Simulation summary

When monoclinic Au$_3$CuSn$_4$ [P2/m] is calculated with LDA (VWN), the calculated E$_g$ is 0.00 eV.

When orthorhombic Cd$_3$STe$_2$ [Imm2] is calculated with HSE06@PBE, the calculated E$_g$ is 1.29 eV.

We ran r²SCAN+rVV10 on a 2D form of BiSbSe$_2$Te and found that its ionisation energy is 5.82 eV.

We ran DFT-PBE on tetragonal Ba$_2$F$_2$IBr [P4mm] (1 + 1 superlattice) and found that its reciprocal of the direction-averaged inverse hole effective mass is 1.052 m_e.

We ran DFT-PBE on tetragonal ordered Mg$_{0.5}$Cd$_{0.5}$Te [P$\bar{4}$m2] and found that its volume is 36.0 Å^3/atom.

When monoclinic TaAsP [P2/c] (2 + 2 superlattice) is calculated with DFT-PBE, the average distance from As to its 6 nearest neighbors is 2.710 Å and the average distance from P to its 6 nearest neighbors is 2.663 Å.

When GdPtBi [F-43m] is calculated with HSEsol, the calculated E$_g$ is 0.00 eV.

We ran DFT-PBEsol on tetragonal AlFeCo$_2$ [P4/mmm] and found that its volume is 11.1 Å^3/atom.

We ran DFT-PBE on tetragonal MnFeCo [I4mm] (remark: doubtful: the cells may be in different spin or electronic states, so their differences needn't come from the stated change) and found that its density of states within about 0.4 eV of the Fermi energy is 1.420 states/eV per atom, its spin polarization near E$_F$ is -21.21 % and its maximum spin magnetic moment on a single atom is 1.982 μ_B.

When orthorhombic ZrVSiGe [Pmm2] is calculated with MS2, the density of states within about 0.4 eV of the Fermi energy is 0.740 states/eV per atom.

When K2SnGeSb2 [P3m1] (1 + 1 superlattice) is calculated with GW (G₀W₀@PBE), the calculated E$_g$ is 0.25 eV.

We ran DFT-r2SCAN on orthorhombic ordered Al$_{0.25}$In$_{0.25}$Ga$_{0.5}$Sb [P222$_1$] (2 + 2 superlattice) and found that its volume is 24.5 Å^3/atom.

When orthorhombic LaNiC$_2$ [Amm2] is calculated with DFT-PBE, the a is 4.002 Å, the lattice parameter b is 4.568 Å, the c is 6.132 Å, the crystal density is 6.566 g/cm3, the mean distance to the closest neighbouring atom is 1.877 Å and the average distance from La to its 14 nearest neighbors is 2.947 Å. Measurements on LaNiC2 (Amm2) find a = 3.957, b = 4.561, c = 6.199 Å (orthorhombic CeNiC2 type, 300 K, neutron powder diffraction, on the paper's own axes).

When a 2D form of BiSbSe$_3$ is calculated with HSE06+D3(BJ) (remark: doubtful), the ionisation energy is 5.98 eV.

We ran optB88-vdW on monoclinic TiTa$_2$VC$_2$ [Pm] and found that its volume is 12.9 Å^3/atom.

When a 2D form of VTe$_2$ (two layers, turned 180°, Te over V) is calculated with DFT-PBE (remark: doubtful), the density of states within about 0.2 eV of the Fermi energy is 0.213 states/eV per atom and the spin polarization near E$_F$ is -25.26 %.

When rhombohedral ordered InAl$_{0.5}$Ga$_{0.5}$O$_3$ [R3] (1 + 1 superlattice) is calculated with DFT-PBE, the volume is 11.0 Å^3/atom.

We ran DFT-PBE on tetragonal BaGa$_4$ [I4/mmm] and found that its density of states within about 0.4 eV of the Fermi energy is 0.271 states/eV per atom.

We ran PET-OMAD-S (machine-learned potential) on tetragonal YAuZn [I4mm] and found that its volume is 19.7 Å^3/atom.

We ran SCAN on a sheet of WSeTe (two layers, turned 180°, Te over a hollow) (remark: doubtful) and found that its ionisation energy is 5.46 eV.

When orthorhombic TaSbNb$_2$C$_2$S$_2$ [Pmm2] (1 + 1 superlattice) is calculated with AM05, the volume is 15.0 Å^3/atom.

When ferroelectric LiTaO$_3$ is calculated with DFT-r2SCAN (remark: doubtful), the conduction-band effective mass is 0.99 m_e.

We ran DFT-PBEsol on ScTaAlAs [Pm] and found that its crystal density is 7.944 g/cm3, its mean distance to the closest neighbouring atom is 2.602 Å, its a is 5.247 Å, its lattice parameter b is 3.802 Å, its c is 6.870 Å and its conventional unit cell angle β is 90.23 deg.

We ran PBE+D3 on a 2D form of SnSe$_2$ (two layers, parallel, Se over Se) and found that its ionisation energy is 5.75 eV.